Simulation summary

When La2Sc2As2O (I4/mmm) is calculated with r2SCAN, the G-modulus is 51.1 GPa, the Young's modulus is 130 GPa, the transverse contraction ratio is 0.27, the ρ is 5.97 g/cc, the bulk modulus is 90.1 GPa and the universal anisotropic index is 0.40.
In the lab, MgSe (Fm-3m) shows a bulk modulus of 62.8 GPa (powder, energy-dispersive X-ray diffraction under pressure). In the lab, MgSe (cubic) shows a density of 4.2 g/cm³. We ran r²SCAN+rVV10 on magnesium selenide (MgSe) (Pm-3n) and found that its G-modulus is 9.4 GPa, its Young's modulus is 26.2 GPa, its transverse contraction ratio is 0.39, its ρ is 2.67 g/cc, its bulk modulus is 40.0 GPa and its universal anisotropic index is 3.1.